DFT results

According to PBEsol+D3, SbGaSSe2 (#160) has a computed band gap of 0.7 eV. According to LDA, PdIn (Pm-3m) (+2% biaxial strain in the (111) plane) (remark: without LO-TO splitting) has a highest zone-center phonon frequency of 163 cm-1. At the MACE-MPA-0 (machine-learned potential) level, MgZr2C (P63/mmc) shows a volume of 19 Å³/atom. According to HSE06, AgCuMgSiSe4 (#82) has a volume of 24 Å³/atom. According to r2SCAN, Au3Li (P4/mmm) (on the lattice of Au3Zn) has a lowest optical phonon at the zone centre (negative if imaginary) of 55.63 cm⁻¹. At the PBEsol level, FeAgNi (#107) (keeping the FeRhNi lattice) shows a computed band gap of 0.0 eV. At the PBEsol level, barium thioaluminate (#97) (remark: doubtful) shows a mean electron effective mass of 0.62 m_e. At the HSE06 level, Ni4LiSb (C2/m) shows a bulk modulus of 147 GPa. At the HSE12s level, Ga4AlN4Sb (#160) shows a density of states within about 0.2 eV of the Fermi level of 0.091 states/eV per atom. According to r2SCAN, Ag5Y (P4/mmm) (on the lattice of Mg5Y) has a mean distance to the nearest neighbour of 3.112 Å and a mean distance from the Ag site to its first shell of neighbours of 3.213 Å. At the PET-OMat-S (machine-learned potential) level, ordered Cd0.6Zn0.4Se0.4Te0.6 (#160) (biaxially strained by +0.75% in the (0001) plane) shows an energy relative to the unstrained cell of 0.811 meV/atom and a mean in-plane stress, positive in tension of 0.565 GPa. At the LDA level, AlBAsSb (#160) shows a density of states within about 0.2 eV of the Fermi level of 0.183 states/eV per atom and a mean Fermi velocity of 3.922 10⁵ m/s. According to MACE-MPA-0 (machine-learned potential), TaZn6Al (#123) has a shear modulus (Hill average) of 35.25 GPa, a Young's modulus (Hill average) of 94.52 GPa, an elastic constant C11 of 148.0 GPa, an elastic constant C12 of 86.77 GPa, an elastic constant C13 of 72.95 GPa and an elastic constant C33 of 132.3 GPa. At the r2SCAN level, ordered Mg0.5Zn0.5S (#115) (biaxially strained by -1% in the (001) plane) shows a volume of 21 Å³/atom. At the r2SCAN level, ZrGaCd2 (#139) shows a lowest optical phonon at the zone centre (negative if imaginary) of 67.88 cm⁻¹. At the PBEsol level, La2Ru3Pt (R-3m) shows a lattice constant a of 5.295 Å, a lattice constant c of 13.74 Å, a density of 11.59 g/cm³ and a mean distance to the nearest neighbour of 2.823 Å. At the PET-OMat-S (machine-learned potential) level, Zr3FeO (Pm-3m) (remark: not the ground state) shows a volume of 18 Å³/atom. At the HSE06 level, SrSe3 (#7) (remark: doubtful) shows a mean electron effective mass of 0.42 m_e. According to optB86b-vdW, Cd2Zn3SSe4 (R3m) has a computed smallest direct gap of 0.729 eV. According to PET-OMat-S (machine-learned potential), ScGaAlN3 (#107) has an elastic constant C44 of 180.9 GPa, a Poisson's ratio (Hill average) of 0.223, a longitudinal speed of sound in a polycrystal of 8.885 km/s, a transverse speed of sound in a polycrystal of 5.303 km/s and an elastic Debye temperature of 809.8 K. At the r2SCAN level, MnAlSi (#62) shows a lowest optical phonon at the zone centre (negative if imaginary) of 175.2 cm⁻¹. According to HSE06, monoclinic wolframite-type copper tungstate (biaxially strained by +2% in the (010) plane) (remark: not the ground state; doubtful: two programs disagree under PBEsol) has a mean in-plane stress, positive in tension of 3.823 GPa. In experiments on ZnO (P63mc), the volume is 11.90 Å³/atom (293 K, diffraction). At the CHGNet 0.3.0+D3(BJ) (machine-learned potential) level, zinc oxide (#156) shows a volume of 12 Å³/atom. According to HSE06, BeCu2 (#139) has a volume of 10 Å³/atom.